{"formula": "wurtzite zinc sulfide", "sg": "P6_3mc, no. 186", "xc": "DFT (PBEsol)", "cell volume per atom [Å3/atom]": 19, "expt.": "volume = 19.81 Å³/atom (diffraction)"}
{"formula": "rock-salt lanthanum antimonide", "sg": "Fm-3m, no. 225", "xc": "r²SCAN+D4", "cell volume per atom [Å3/atom]": 35, "expt.": "volume = 34.17 Å³/atom (diffraction)"}
{"formula": "cubic zinc selenide", "case": "(110) face, 10.1 Å thick", "xc": "HSE06@PBE", "E_vac − E_VBM [eV]": 6.4, "expt.": "ionisation energy = 6.82 eV ((110) face, photothreshold)"}
{"formula": "GeBiSbTe4", "sg": "Pm", "case": "sheet, 2 layers", "xc": "rev-vdW-DF2", "remark": "doubtful", "E_vac − EF [eV]": 5.4}
{"formula": "SnGeS2", "sg": "P21/m", "case": "sheet, 1 layer", "xc": "rev-vdW-DF2", "E_vac − E_VBM [eV]": 5.0}
{"formula": "Y2Sc2AlN5", "sg": "R3m", "case": "S substituting for N (next to 6 Y), 1 in 15", "xc": "DFT (PBEsol)", "lattice parameter a [angstrom]": 3.257, "unit-cell edge length c [angstrom]": 39.74, "average distance from the impurity site to the 6 nearest atoms [angstrom]": 2.538, "change in average atomic volume [%]": 2.926}
{"formula": "Pd2PtFe3", "sg": "P4/mmm, no. 123", "xc": "PET-OMat-S (machine-learned potential)", "cell volume per atom [Å3/atom]": 14}
{"formula": "SnRb2Br3Cl3", "sg": "Fmm2, no. 42", "xc": "DFT (PBE)", "remark": "doubtful", "directional harmonic mean hole mass ⟨1/mh*⟩⁻¹ [m_e]": 1.258}
{"formula": "fcc Ir", "sg": "Fm-3m", "case": "(001) surface, 9.6 Å film", "xc": "WC", "density of states within about 0.2 eV of the Fermi energy [states/eV per atom]": 1.004}
{"formula": "NbVO4", "sg": "F222, no. 22", "xc": "SCAN", "magnetization M [Bohr magnetons per atom]": 0.3}
{"formula": "BN (boron nitride)", "sg": "P-6m2, no. 187", "case": "point defect Sn_B (site 1 of 2), substitution level 1/18", "xc": "revTPSS", "remark": "doubtful: it includes the strain energy of another functional's geometry", "substitution energy E_sub [eV]": 6.2}
{"formula": "MgSiO3 (magnesium metasilicate)", "sg": "C2/m, no. 12", "case": "point defect Va_O (q = 0) (next to 1 Mg and 2 Si), 30 atoms/cell", "xc": "DFT (PBEsol)", "average nearest-neighbor outward relaxation at the defect site [angstrom]": -0.035, "displacement d_max of the most displaced host atom [angstrom]": 0.097}
{"formula": "TlGeI3", "sg": "Cmcm, no. 63", "case": "point defect Va_I (q = 0) (site 2 of 2), 30 atoms/cell", "xc": "DFT (PBEsol)", "remark": "doubtful", "total magnetic moment per cell [Bohr magnetons]": 0.467, "largest local magnetic moment (spin contribution) [Bohr magnetons]": 0.083}
{"formula": "TaTiSi4", "sg": "P-1, no. 2", "case": "point defect Ge_Si (next to 4 Si, 3 Ta and 1 Ti), substitution level 1/24", "xc": "MACE-MPA-0 (machine-learned potential)", "substitution energy E_sub [eV]": 0.4}
{"formula": "Ge2STe", "sg": "Cm, no. 8", "case": "(010) face, 8.1 Å thick", "xc": "HSE06@PBE", "conduction band minimum below the vacuum level [eV]": 3.8}
{"formula": "CoPtAl2", "sg": "P4/mmm", "case": "(110) surface, 4.2 Å film", "xc": "DFT (r2SCAN)", "remark": "doubtful", "E_vac − EF [eV]": 5.0}
{"formula": "Mg4GeSiO8", "sg": "P3m1, no. 156", "case": "point defect Va_Mg (q = 0) (site 2 of 2), pure-element reservoirs, 28-atom supercell", "xc": "DFT (r2SCAN)", "energy of formation [eV]": 11.1}
{"formula": "ZnCuO2", "sg": "P3m1, no. 156", "case": "point defect Li_i (q = 0), pure-element reservoirs, 36-atom supercell", "xc": "SevenNet-0 (machine-learned potential)", "energy of formation [eV]": -1.9}
{"formula": "TiZrCl8", "sg": "P2, no. 3", "xc": "DFT (LDA)", "cell volume per atom [Å3/atom]": 24}
{"formula": "NiRhAs", "sg": "P4/nmm, no. 129", "case": "(100) face, 5.3 Å thick", "xc": "DFT (PBEsol)", "mean NN distance [angstrom]": 2.351, "separation of the film's two opposite outermost atomic planes [angstrom]": 3.660, "smallest interatomic separation [angstrom]": 2.312}
{"formula": "CuCoFe2", "sg": "Pmmm, no. 47", "xc": "DFT (PBE)", "density of states within about 0.2 eV of the Fermi energy [states/eV per atom]": 0.889, "average Fermi velocity [10⁵ m/s]": 2.962, "near-EF spin polarization [%]": -58.25, "largest local magnetic moment (spin contribution) [Bohr magnetons]": 2.588}
{"formula": "B2NP", "sg": "P3m1, no. 156", "case": "(11-20) face, 8.6 Å thick", "xc": "DFT (PBE)", "conduction band minimum below the vacuum level [eV]": 3.9}
{"formula": "NiCoFe2", "sg": "P4/mmm, no. 123", "xc": "MACE-MPA-0 (machine-learned potential)", "remark": "doubtful: the cell is unstable against strain in DFT", "compression modulus [GPa]": 181}
{"formula": "Al2B3P5", "sg": "Cm, no. 8", "xc": "DFT (LDA)", "remark": "doubtful: it includes the strain energy of another functional's geometry", "E_f [eV per atom]": -0.3}